Simulation summary

Compound & Symmetry & Case & observed & Functional & Result \\
\hline
Zn$_{2}$SnRb$_{2}$Te$_{4}$ & #12 & - & - & r2SCAN & cell parameter a 16.93 Å; unit-cell parameter b 4.497 Å; c 8.687 Å; ρ 4.972 g/cm³; average nearest-neighbor distance 2.943 Å; lattice angle β of the conventional cell 109.9 degrees \\
In3GaAsPSb2 & Cm & - & - & r2SCAN & cell parameter a 14.45 Å; unit-cell parameter b 4.364 Å; c 7.585 Å; ρ 5.385 g/cm³; average nearest-neighbor distance 2.565 Å; lattice angle β of the conventional cell 99.96 degrees \\
InSe$_{3}$ & #1 & - & - & r2SCAN+D3(BJ) & cell parameter a 4.089 Å; unit-cell parameter b 6.971 Å; c 8.969 Å; ρ 5.028 g/cm³; average nearest-neighbor distance 2.459 Å; average bond length from Se to its 2 closest atoms 2.496 Å \\
Pd$_{2}$LaBaP$_{2}$ & #164 & - & - & r2SCAN & cell parameter a 4.246 Å; c 8.750 Å; ρ 6.697 g/cm³; average nearest-neighbor distance 2.724 Å \\
Mg3Sc3Rh2 & P-62m & - & - & r2SCAN & cell parameter a 7.553 Å; c 3.202 Å; ρ 4.342 g/cm³; average nearest-neighbor distance 2.843 Å \\
HfSn2 & I4/mcm & - & - & r2SCAN & cell parameter a 7.170 Å; c 6.043 Å; ρ 8.893 g/cm³; average nearest-neighbor distance 2.994 Å; average bond length from Hf to its 10 closest atoms 3.000 Å \\
Sn$_{3}$S$_{4}$Se$_{2}$ & #12 & - & - & r2SCAN+D3(BJ) & cell parameter a 13.85 Å; unit-cell parameter b 3.716 Å; c 8.812 Å; ρ 4.882 g/cm³; average nearest-neighbor distance 2.591 Å; lattice angle β of the conventional cell 105.5 degrees \\
vanadium(V) oxide & #2 & P = 12 GPa & V2O5 (Pmmn) at ambient pressure: density = 3.35 g/cm³ (298 K) & r2SCAN & cell parameter a 3.856 Å; unit-cell parameter b 6.005 Å; c 7.002 Å; ρ 3.894 g/cm³; average nearest-neighbor distance 1.678 Å; smallest first-neighbour distance of oxygen 1.583 Å \\
InSc$_{2}$N$_{3}$ & #164 & -0.5% uniaxial strain parallel to [0001] & - & r2SCAN & cell parameter a 3.243 Å; c 7.799 Å; ρ 5.769 g/cm³; average nearest-neighbor distance 2.264 Å; smallest first-neighbour distance of indium 2.316 Å; largest In–ligand distance in the first coordination shell 2.316 Å \\
ZnCd$_{3}$Te$_{3}$S & #25 & +2% uniaxial strain parallel to [001] & - & HSE06 & cell parameter a 4.375 Å; unit-cell parameter b 8.930 Å; c 6.360 Å; ρ 5.464 g/cm³; average nearest-neighbor distance 2.639 Å; smallest first-neighbour distance of sulfur 2.503 Å \\
NiSr$_{2}$BaO$_{4}$ & #15 & P = 5 GPa & - & HSE06 & cell parameter a 11.29 Å; unit-cell parameter b 7.536 Å; c 6.622 Å; ρ 5.778 g/cm³; average nearest-neighbor distance 2.183 Å; smallest first-neighbour distance of strontium 2.539 Å \\
monoclinic zirconium dioxide & #14 & P = 5 GPa & ZrO2 (P21/c): a = 5.147, b = 5.204, c = 5.313 Å (X-ray powder diffraction, on the paper's own axes); ZrO2 (baddeleyite, P21/c) at ambient pressure: density = 5.73 g/cm³ (single crystal, approximate, natural mineral) & r2SCAN & cell parameter a 5.084 Å; unit-cell parameter b 5.233 Å; c 5.218 Å; ρ 5.962 g/cm³; average nearest-neighbor distance 2.073 Å; smallest first-neighbour distance of oxygen 2.043 Å \\
Ga$_{3}$In$_{3}$Sb$_{2}$P$_{4}$ & #8 & - & - & r2SCAN & cell parameter a 15.59 Å; unit-cell parameter b 4.152 Å; c 9.834 Å; ρ 4.990 g/cm³; average nearest-neighbor distance 2.473 Å; lattice angle β of the conventional cell 105.6 degrees \\
thortveitite-type yttrium pyrosilicate & - & biaxial ε$_{∥}$ = +1%, (001) plane & Y2Si2O7 (C2/m): a = 6.873, b = 8.97, c = 4.718 Å (298 K, on the paper's own axes); unstrained Y2Si2O7 (β, C2/m): density = 4.02 g/cm³ (theoretical (X-ray) density) & r2SCAN & cell parameter a 6.953 Å; unit-cell parameter b 9.081 Å; c 4.684 Å; ρ 3.973 g/cm³; average nearest-neighbor distance 1.744 Å; smallest first-neighbour distance of yttrium 2.256 Å \\
ordered Ga$_{0.5}$Al$_{0.5}$N & #115 & biaxial ε$_{∥}$ = +1.6%, (001) plane & - & r2SCAN & cell parameter a 3.190 Å; c 8.695 Å; ρ 4.681 g/cm³; average nearest-neighbor distance 1.922 Å; smallest first-neighbour distance of gallium 1.953 Å; largest Ga–ligand distance in the first coordination shell 1.959 Å \\
ordered Sn$_{0.6}$Ge$_{0.4}$ & #44 & P = 2 GPa & - & r2SCAN & cell parameter a 4.344 Å; unit-cell parameter b 4.343 Å; c 30.80 Å; ρ 5.731 g/cm³; average nearest-neighbor distance 2.628 Å; smallest first-neighbour distance of tin 2.634 Å \\
hexagonal tungsten disilicide & - & -1% uniaxial strain parallel to [1-100] & unstrained WSi2 (CrSi2 type (C40), P6222): density = 10.12 g/cm³ (X-ray density); unstrained WSi2 (hexagonal, P6222): a = 4.614, c = 6.414 Å & r2SCAN & cell parameter a 4.546 Å; c 6.629 Å; ρ 10.02 g/cm³; average nearest-neighbor distance 2.564 Å; smallest first-neighbour distance of silicon 2.556 Å; largest Si–ligand distance in the first coordination shell 2.665 Å \\
CsRbLi2I4 & Imm2 & - & - & r2SCAN & cell parameter a 4.713 Å; unit-cell parameter b 8.282 Å; c 17.08 Å; ρ 3.686 g/cm³; average nearest-neighbor distance 3.019 Å; smallest first-neighbour distance of cesium 3.804 Å \\
TiPtAu & I4mm & - & - & PBEsol & cell parameter a 3.338 Å; c 8.513 Å; ρ 15.40 g/cm³; average nearest-neighbor distance 2.690 Å \\
ordered Mg$_{0.75}$Zn$_{0.25}$O & #221 & P = 10 GPa & - & r2SCAN & cell parameter a 4.147 Å; ρ 4.708 g/cm³; average nearest-neighbor distance 2.074 Å; smallest first-neighbour distance of magnesium 2.074 Å; largest Mg–ligand distance in the first coordination shell 2.074 Å; relative volume variation -4.958 % \\
Li3PTeSe3 & Cm & +1.5% biaxial strain in the (100) plane & - & r2SCAN & cell parameter a 8.620 Å; unit-cell parameter b 8.731 Å; c 6.833 Å; ρ 3.447 g/cm³; average nearest-neighbor distance 2.381 Å; smallest first-neighbour distance of tellurium 2.462 Å \\
ordered CdSe$_{0.5}$Te$_{0.5}$ & #122 & P = 1.5 GPa & - & HSE06 & cell parameter a 6.288 Å; c 12.56 Å; ρ 5.771 g/cm³; average nearest-neighbor distance 2.684 Å; smallest first-neighbour distance of tellurium 2.802 Å; largest Te–ligand distance in the first coordination shell 2.802 Å \\
RbCsO$_{2}$Cl & #8 & - & - & r2SCAN & cell parameter a 7.725 Å; unit-cell parameter b 4.911 Å; c 8.074 Å; ρ 3.234 g/cm³; average nearest-neighbor distance 2.396 Å; lattice angle β of the conventional cell 106.6 degrees \\
Cd$_{2}$Mg$_{2}$STe$_{3}$ & #8 & - & - & r2SCAN & cell parameter a 14.86 Å; unit-cell parameter b 4.466 Å; c 7.734 Å; ρ 4.528 g/cm³; average nearest-neighbor distance 2.661 Å; lattice angle β of the conventional cell 100.4 degrees \\